| Compound | Space group | System | Functional | Volume [Å³/atom] | experimental value |
|---|---|---|---|---|---|
| Rb2MnF6 | Fm-3m | +0.8% biaxial strain in the (111) plane | AM05 | 17.9 | unstrained Rb2MnF6 (Fm-3m): volume 16.64 Å³/atom (diffraction) |